DFT results

Ta₂NbRu in P4/mmm; DFT (PBEsol); V/N: 16.3 Å^3/atom
hexagonal Fe₃Sn, +1% uniaxial deformation along [1-100]; hybrid DFT (HSE06); net spin moment: 2.18 μB per atom [expt.: Fe3Sn (P63/mmc): net moment = 1.7 μB/atom (at 2 K, by SQUID magnetometry, on a single crystal)]
Ga₃AlB₃N₇ in R3m; PET-OMAD-S (machine-learned potential); lowest Γ-point phonon frequency excluding acoustic modes (imaginary reported as negative): 82.98 1/cm
SrZnSeO5 in C2/c; DFT (PBEsol); electron effective mass: 0.34 m0
SrAuAg in P-6m2; PET-OMat-S (machine-learned potential); ΔEf: -0.55 eV atom⁻¹
Nb₃IrPt₂ in P4/mmm; DFT (PBEsol); K0: 263 GPa
CrAl₂Ga₂ in Fmmm; DFT (PBEsol); ΘD (elastic): 497.4 K
CdI2-type SnSe₂; Hartree-Fock; computed VBM–CBM gap: 6.67 eV [expt.: band gap = 1.0 eV (1T layered hexagonal (trigonal), optical absorption)]
SrVP₂O₈ in C2/m; rVV10; net spin moment: 0.08 μB per atom
ZnSnPAs in R3m; hybrid DFT (HSE06); computed VBM–CBM gap: 0.55 eV
V₃Se₂ in I4/mmm; hybrid DFT (HSE06); computed VBM–CBM gap: 0.00 eV
GaAlSb2S6 in R3m; DFT (LDA); V/N: 20.3 Å^3/atom
Ga₂Al₃P₅ in C2; DFT (r2SCAN); isotropic shear modulus μ (Hill approximation): 54.17 GPa; modulus of elasticity (Hill average): 135.3 GPa; Hill-averaged Poisson ratio: 0.249; HV (empirical estimate): 8.180 GPa; longitudinal wave velocity of the polycrystalline aggregate: 7.286 km/s
K2NbAsO6 in Fm-3m; DSH; computed VBM–CBM gap: 4.32 eV
Cd₄SnSe₅ in I4/mmm, +2% axial strain along [110] at fixed cross-section; DFT (r2SCAN) (remark: without LO-TO splitting); ω_max(Γ): 164 1/cm
In₂Al₃P₅ in I-4m2; DFT (PBEsol); elastic tensor component C13: 60.91 GPa; elastic tensor component C33: 110.2 GPa; elastic tensor component C44: 51.44 GPa; Hill-averaged Poisson ratio: 0.285; HV (empirical estimate): 5.950 GPa; longitudinal wave velocity of the polycrystalline aggregate: 6.146 km/s